Computed values

Crystal  Space group  Case  Theory  Remark  Result  experiment
Ag  Fm-3m  unsupported (100) film with a thickness of 0.41 nm, made, 2-layer slab at 300 K, current in the [011] direction  DFT-r2SCAN  not checked against measurements  ballistic conductance per unit width G/W 5.33 G₀/nm; ballistic conductance per unit cross-sectional area 1.01 ×10¹⁵ S/m²; bulk-normalized ballistic conductance per area 1.11; conductivity ratio σ/σ_bulk assuming equal, constant relaxation times 1.08  -
Au(001)/P4mm-BaTiO3(001)/Au(001) junction in short circuit  -  17 cation planes thick, ending in TiO2, fcc Au strained to fit the film, abrupt single-domain model  PBEsol with a finer k-mesh on r2SCAN+rVV10 geometries  the same calculation in HSE06 missed its lab check; sensitive to the k-mesh; carriers spilled into the film in r2SCAN+rVV10, so barriers and fields reflect a pinned band edge, not the interface  n-type Schottky barrier with polarisation pointing away from the interface -0.04 eV; Φ_n (P pointing toward the interface) -0.25 eV; p-type Schottky barrier with polarisation pointing away from the interface 1.84 eV; hole SBH at the interface on the head side of the polarization vector 2.05 eV  -
the reaction AlHI* → AlI* + H* on Al/Co-terminated CoAl(110)  -  -  harmonic transition-state theory on RPBE//rev-vdW-DF2  -  log₁₀(k_−1/s⁻¹), reverse step, per site with θ = 1 for each reacting adsorbate, T = 300 °C 11.7  -
B4 OZn  -  B(i) migration, path: the lowest for long-range travel within one plane, charge +3  DFT-PBEsol  not checked against measurements  migration energy barrier 1.12 eV; activation volume for migration (positive when the barrier increases with pressure) -3.8 Å3; strain derivative of the migration barrier for biaxial strain in the (001) plane (tensile positive) 71 meV/%; min. dE_m/dε over orientations (uniaxial stress ∥ [100], tensile ε > 0) 16 meV/%; max. dE_m/dε over orientations (uniaxial stress ∥ [100], tensile ε > 0) 23 meV/%  -
a-In2O3 with interstitial Cl  -  at a site where it rests at charge -1 as a chloride ion, with Cl bonded to In at 2.67 Å, In at 2.84 Å, In at 2.87 Å, In at 2.88 Å, Fermi level at the conduction band minimum, against ½Cl2  DFT-r2SCAN  a learned potential made the glass; not checked against measurements; one site in one model  energy required to form the defect in charge state -1 -0.46 eV  -
an O vacancy near the interface of monoclinic HfO2(001) on amorphous SiO2  -  4.6 Å into the amorphous SiO2 from interface 2, at a site bonded to 2 Si  DFT-HSE06  one site in one model; a metastable level; this method missed its lab check  height of the +1/0 charge-state transition level above the valence band maximum of monoclinic HfO2 1.10 eV; (+1/0) charge-state transition energy measured downward from the bottom of the monoclinic HfO2 conduction band 4.59 eV; thermodynamic charge-state transition energy (+1/0) measured from the valence band top of amorphous SiO2 1.70 eV; CTL (+1/0) depth below the a-SiO2 CBM 5.77 eV  -
tetragonal BaTiO3  P4mm  B on Ti's site  DFT-r2SCAN  the perfect host is probably unstable at 0 K; this charge state isn't settled  nearest-neighbour distance d_NN of B (neighbour: O), charge +3 1.43 Å; magnitude of the B displacement from its lattice site for defect charge +3 1.03 Å; nearest-neighbour distance d_NN of B (neighbour: O), charge +2 1.44 Å; magnitude of the B displacement from its lattice site for defect charge +2 0.81 Å; nearest-neighbour distance d_NN of B (neighbour: O), charge -1 1.40 Å; magnitude of the B displacement from its lattice site for defect charge -1 0.96 Å  -
InGaZnO4 (space group R3m) doped with 3.1×10²¹ cm⁻³ B on 25% of the Ga sites  -  crystal with Ga and Zn in separate layers, periodic array of neutral dopants, at the undoped r2SCAN lattice, site symmetry 3m, no spin-orbit coupling  LAK on r2SCAN geometries  not checked against measurements  conduction band velocity renormalization v/v_undoped at the nominal Fermi level for one electron per dopant (corrected for Brillouin-zone folding) 0.85; unfolded conduction band (CB) weight at the Fermi level for an electron density equal to the dopant density 51 %; relative B weight in conduction-band states at the one-electron-per-dopant filling level 3.0 %; fraction of the conduction band on the replaced host atom prior to doping, at the filling level for one electron per dopant 4.5 %  -
bare Cu(111)  -  C atom (bonded to 2 H and 2 C) of intact adsorbed EtCOOH, coverage 1.14 per nm²  RPBE ΔSCF on r2SCAN+rVV10 geometries  its lab check passed, but had no case like this; the hole is probably overscreened in this small cell; a charge-transfer final state, so the main line may lie higher  C 1s core-level binding energy (CLBE, Fermi-level reference, aligned to one measured peak) 286.21 eV  -
NiTe  R-3m  -  PBEsol + Boltzmann transport with electron-phonon scattering  the same calculation in r2SCAN missed its lab check; without dispersion, so weakly bound layers or chains may lie too far apart  electron-phonon resistivity at 295 K along [100] 15.1 micro-ohm cm; electron-phonon resistivity at 295 K along [001] 28.7 micro-ohm cm; electron-phonon resistivity ρ_e-ph at 295 K (inverse of the orientationally averaged conductivity) 17.9 micro-ohm cm; λ_mfp at 295 K, from ρλ/ρ_e-ph 5.94 nm  -
hydroxylated α-cristobalite SiO2(101) with 4.9 single silanols per nm²  -  reaction O-HfCl3* + H2Se → O-HfCl2(SeH)* + HCl (co-reactant's ligand exchange; following O-H* + HfCl4 → O-HfCl3* + HCl; the grafted Hf is bonded to one O and one OH of the surface), periodic surface cell, 1.63 nm²  transition-state theory on r2SCAN+rVV10  this method missed its lab check on barriers; a lower path may exist; the products lie above the transition state  log10 of the gas-surface reaction rate in s⁻¹ per free site at a reactant gas pressure of 1 Torr and 100 °C -4.5; log10 of the gas-surface reaction rate in s⁻¹ per free site at a reactant gas pressure of 1 Torr and 200 °C -3.2; log10 of the gas-surface reaction rate in s⁻¹ per free site at a reactant gas pressure of 1 Torr and 300 °C -2.4; log10 of the gas-surface reaction rate in s⁻¹ per free site at a reactant gas pressure of 1 Torr and 400 °C -1.8; log10 of the rate constant in s⁻¹ from the adsorbed state at 100 °C 0.5; log10 of the rate constant in s⁻¹ from the adsorbed state at 200 °C 2.9  -
H-covered Si(001)-2×1  -  reaction GeH3(g) + H* → GeH4(g) (abstraction by a radical) at a surface Si atom, 2.36 nm² cell  r2SCAN+rVV10  this method missed its lab check on barriers; a barrierless path may exist  forward barrier from the adsorbed state 0.07 eV; transition-state energy relative to the separated reactants -0.16 eV; reverse activation barrier E_a,r with respect to the adsorbed products 0.23 eV; overall ΔE‡ including the desorption step (greatest rise from any state to any that follows it) 0.16 eV  -
wurtzite AlN with Sr on 8.33% of the cation sites and Si on 8.33% of the cation sites  -  stress-free, one quasi-random Al40Sr4Si4N48 cell  DFT-HSE06  the same calculation in r2SCAN+rVV10 missed its lab check  thickness-extensional coupling factor squared, k_t² 4.8 %  -
amorphous InGaZnO4 of low density (5.53 g/cm³)  -  Ga atom (bonded to 4 O; 3.66 Å from the defect) at an O vacancy (charge 0; the missing O was bonded to 2 In and 1 Ga; nearest metals Ga at 1.2 Å, In at 1.8 Å, In at 2.6 Å, Ga at 3.3 Å and Zn at 3.6 Å)  HSE06 on r2SCAN geometries  such values missed their lab check; a learned potential made the glass  gallium-71 quadrupolar coupling C_Q 25.3 MHz  -
gaseous RhH(PF3)  -  name: hydrido(trifluorophosphine)rhodium  ωB97M-V//ωB97X-D3(BJ)  not checked against measurements  IP_vert 8.21 eV; adiabatic ionisation energy 7.89 eV; EA_vert 0.54 eV; adiabatic electron affinity (AEA) 1.49 eV; vertical electron detachment energy of the anion 2.67 eV  -
ionizing collision of an electron with a free ZrCl2 molecule producing ZrCl + Cl⁺ + 2e  -  -  ωB97M-V//ωB97X-D3(BJ)  not checked against measurements; a ground state's spin is unsure  thermodynamic threshold energy at 0 K 18.34 eV  -
BuNH2 adsorbed on hydroxylated α-Al2O3(0001), with 15.3 bridging OH per nm²  -  associative (non-dissociative) adsorption at 0.73 nm⁻²  HSE06-D3//r2SCAN+rVV10  not checked against measurements  adsorption energy E_ads (negative = exothermic) -0.80 eV  -
the reaction C2H2* + O* → CHC* + OH* on Rh(111)  -  -  harmonic transition-state theory on rev-vdW-DF2  this method missed its lab check on barriers  log10 of the forward rate constant in s⁻¹ at 200 °C, per site at unit coverages -3.4; log10 of the forward rate constant in s⁻¹ at 300 °C, per site at unit coverages -0.4; log10 of the forward rate constant in s⁻¹ at 400 °C, per site at unit coverages 1.7; log₁₀(k_−1/s⁻¹), reverse step, per site with θ = 1 for each reacting adsorbate, T = 300 °C 3.7  -
reaction CH3C(O)OOH + SiH2(OH)(SiH2OH) → CH3COOH + SiH2(OH)(OSiH2OH) in aqueous solution  -  pure water as a continuum only, non-dissociated solutes at 1 mol/L  r2SCAN-D4/SMD//B3LYP-D4  checked against only a few measurements  Gibbs free energy of reaction at 25 °C -553.9 kJ/mol  -
anatase TiO2 supercell of 8 formula units with 2 Ti replaced by Mg and 2 O vacancies  -  most stable configuration found, fully relaxed cell, P21 symmetry, ideal anatase axes with a ≤ b  r2SCAN+rVV10  not checked against measurements; the anatase cell is probably only metastable; the anatase cell is partly reconstructed  lattice parameter along the a axis 3.439 Å; lattice constant b 3.818 Å; lattice constant c 10.171 Å; volume per f.u. 33.37 Å3; largest absolute difference between a cell angle and 90° 2.1 deg  -
diamond-cubic Ge  Fd-3m  C substitutional neighboring a monovacancy, total magnetization (μB): 1 for q = -1, 2 for q = -2  DFT-HSE06  the spin is unsure; depends on the cell's size  (-1/-2) charge transition level above the VBM 0.43 eV; (-1/-2) charge transition level below the CBM 0.36 eV  -
a Si dangling bond (backed by three C) near the interface of Al2O3 on 4H-SiC(0001)  -  0.8 Å into the 4H-SiC from interface 1, the Si face, (0001), of 4H-SiC against Al2O3, total charge +1, reaction: Si-H + H on an anion → bare Si + H2  DFT-r2SCAN  one path at one site in one model; the same calculation in HSE06 missed its lab check  energy of the initial state relative to the neutral dangling bond alone, H2 in the gas and a hole at the valence edge of 4H-SiC -2.80 eV; energy of the transition state relative to the neutral dangling bond alone, H2 in the gas and a hole at the valence edge of 4H-SiC -1.25 eV; energy of the final state relative to the neutral dangling bond alone, H2 in the gas and a hole at the valence edge of 4H-SiC -1.29 eV  -
one Cl2 molecule on free-standing monolayer h-BN with a ten-atom hole (two fused rings) whose 8 rim atoms each carry one H  -  the relaxed defect's two sides differ, and one is called the upper, in its well within the opening  r2SCAN+rVV10  the molecule can also react with the sheet  pore expansion ⟨Δr_∥⟩ (mean in-plane displacement of the nearest atoms, positive away from the guest) 0.10 Å; maximum displacement of the membrane atoms 1.33 Å; net spin moment 0.00 Bohr magnetons  -
stack of amorphous Al2O3 on bixbyite In2O3(001)  -  at interface 2  DFT-HSE06  one small model of the interface; this method missed its lab check  valence band offset (VBM of bixbyite In2O3 less that of amorphous Al2O3) -0.47 eV; conduction band offset (CBM of amorphous Al2O3 less that of bixbyite In2O3) 3.30 eV  -
Hf0.5Zr0.5O2:Sm (Pca2₁, 12.5% cation-site substitution, 3.12% of O sites vacant for charge balance)  -  fully relaxed, one Hf14Zr14Sm4O62 special quasirandom structure (SQS), single-domain, x_1 along the long axis and x_3 along P, with P referenced to fluorite  DFT-PBEsol  not checked against measurements; the polar phase is strongly distorted; functionals disagree widely  piezoelectric stress coefficient e33 0.30 C/m2  -
BaPdSi3  I4mm  r2SCAN-relaxed structure  DFT-r2SCAN  -  Fermi velocity averaged over the Fermi surface 7.90 ×10⁵ m/s  -
gaseous tBuNH2  -  name: tert-butylamine  B2GP-PLYP-D3(BJ)//ωB97X-D3(BJ)  -  IP_vert 9.27 eV; adiabatic ionisation energy 8.51 eV  -
amorphous Si3N4 with 4.3 F and 4.3 NH per nm²  -  reaction N-H* + Hf(NMe2)4 → N-Hf(NMe2)3* + HNMe2 (Hf(NMe2)4 = tetrakis(dimethylamido)hafnium), 1.16 nm² cell, gas at 10 Pa  transition-state theory on HSE06-D3(BJ)//r2SCAN+rVV10  not checked against measurements; its edge-sharing tetrahedra may be unusually reactive; one patch of a glass that a learned potential made; the slab has a lower form; with estimated vibrations  Arrhenius activation energy for desorption of the gaseous product at 250 °C 0.77 eV; common logarithm of k_des in s⁻¹ for the volatile product at 250 °C 10.1  -
Au  Fm-3m  -  DFT-r2SCAN  -  unit-cell edge length a 4.1245 Å  a = 4.078 Å (fcc, 298 K)
reactant complex of the gas-phase reaction Ru(EtCp)2 + Si(OH)(NH2)3 → Ru(OSi(NH2)3)(EtCp) + EtCpH  -  singlet; second reactant: a molecular model of a silanol on nitride; surface modeled: silicon nitride; EtCpH: 1-ethylcyclopentadiene  PBE0-D3(BJ)//ωB97X-D3(BJ)  not checked against measurements  enthalpy change from the free reactants at 298 K -35.2 kJ/mol  -
gaseous TeH(SiMe3)  -  name: hydrido(trimethylsilyl)tellurium  ωB97X-D3(BJ)  -  distance from central Te to ligand H 1.653 Å; interatomic distance d(Te-Si) 2.486 Å; H–Te–Si angle 92 deg  -
isolated neutral Li–Na atom pair  -  most stable electronic state found within the spin-unrestricted approach  scalar-relativistic CCSD(T)  unlike r2SCAN's  N_α − N_β at R = 0.07 Å 0.00; N_α − N_β at R = 0.2 Å 0.00; N_α − N_β at R = 0.25 Å 0.00; N_α − N_β at R = 0.3 Å 0.00; N_α − N_β at R = 0.35 Å 0.00; N_α − N_β at R = 0.4 Å 0.00  -